crystal, space group, system, functional, remark, result, experiment
hexagonal WMoS2Te2, P-6m2, +0.75% shear strain between [11-20] and [0001], PBE+D3(BJ), without LO-TO splitting, highest zone-center phonon frequency 404 cm-1, -
trigonal TiSiC2, P3m1, +1.2% biaxial strain in the (0001) plane, GGA-PBE, -, strain normal to the (0001) plane -0.666 %, -
trigonal Al3PAs2, P3m1, "+1% biaxial strain in the (0001) plane, other dimensions held", PBE0, -, calculated band gap 2.9 eV, -
trigonal La3ScO6, P3m1, on the lattice of La3YO6, GGA-PBE, doubtful, hole mass (harmonic mean over directions) 4.259 m_e, -
iron telluride (FeTe), -, isolated sheet, GGA-PBEsol, -, largest spin moment on one atom 2.304 μB, -
K2Te, Fm-3m, -, r²SCAN, -, volume 46 Å³/atom, volume = 45.15 Å³/atom (diffraction)
tetragonal LuZnTlC2, P-4m2, -, rev-vdW-DF2, doubtful, density of states within about 0.2 eV of the Fermi level 0.311 states/eV per atom, -
orthorhombic BaCaMg2Zn2, Amm2, "+2% biaxial strain in the (100) plane, other dimensions held", GGA-PBE, doubtful, energy relative to the unstrained cell 3.962 meV/atom, -
orthorhombic Ba2CaTi3O9, Cmmm, -, MACE-MPA-0+D3(BJ) (machine-learned potential), -, shear modulus (Hill average) 100.3 GPa; Young's modulus (Hill average) 254.4 GPa; Poisson's ratio (Hill average) 0.268; longitudinal speed of sound in a polycrystal 7.679 km/s; transverse speed of sound in a polycrystal 4.322 km/s; elastic Debye temperature 618.2 K, -
PbTiO2S, P4mm, -, HSE, -, calculated band gap 1.6 eV, -
monoclinic Y4O3S3, P2/m, -, SCAN, doubtful: it includes the strain energy of another functional's geometry, formation energy -2.9 eV/atom, -
Mg2GeSnN4, Pc, -1% biaxial strain in the (001) plane, MACE-MPA-0 (machine-learned potential), -, "energy relative to the unstrained cell 1.896 meV/atom; mean in-plane stress, positive in tension -2.296 GPa", -
monoclinic ThZr2O6, C2/m, on the lattice of ThTi2O6, r²SCAN, -, mean distance to the nearest neighbour 1.997 Å; mean distance from the Zr site to its 6 nearest neighbours 2.045 Å, -
trigonal InAl2As3, P3m1, -3% biaxial strain in the (0001) plane, revPBE+D3(BJ), -, volume 24 Å³/atom, -
trigonal CdHgSSe, P3m1, -, PBE+D3(BJ), -, lowest optical phonon at the zone centre (negative if imaginary) 22.90 cm⁻¹, -
ferroelectric LiTaO3, R3c, +1.2% biaxial strain in the (11-20) plane, PET-OMAD-S (machine-learned potential), -, "energy relative to the unstrained cell 2.651 meV/atom; mean in-plane stress, positive in tension 3.336 GPa", -
orthorhombic Sn4C3Ge, Amm2, -, GGA-PBEsol, -, density 6.448 g/cm³; mean distance to the nearest neighbour 2.252 Å; lattice constant a 3.696 Å; lattice constant b 7.577 Å; lattice constant c 10.73 Å; mean distance from the Sn site to its first shell of neighbours 2.250 Å, -
rhombohedral RbNaO8Br2, R3m, -, DFT-LDA, -, formation energy -0.5 eV/atom, -
tetragonal CrTiCN, P4/mmm, -, MACE-MPA-0 (machine-learned potential), without LO-TO splitting, highest zone-center phonon frequency 436 cm-1, -
H2ZnO2, -, "isolated sheet, +0.5% biaxial strain in its plane", GGA-PBEsol, -, height between the outermost atoms 3.971 Å; shortest distance from Zn to its first shell of neighbours 2.105 Å; longest distance from Zn to its first shell of neighbours 2.105 Å, -
RuIn3, P42/mnm, +1.5% uniaxial strain along [001], r²SCAN, -, calculated band gap 0.4 eV, -
orthorhombic MgSiN2, Pna21, +2% uniaxial strain along [100], HSE06@PBE, -, calculated smallest direct gap 5.670 eV, "MgSiN2 (Pna21): smallest direct gap = 6.35 eV (film, optical transmittance)"
monoclinic Nb3WO8, P2/m, -, GGA-PBE, -, formation energy -2.4 eV/atom, -
rhombohedral Mn2ZrTiO6, R3, "+1.5% biaxial strain in the (0001) plane, other dimensions held", DFT-LDA, -, net magnetic moment 0.0 μB/atom, -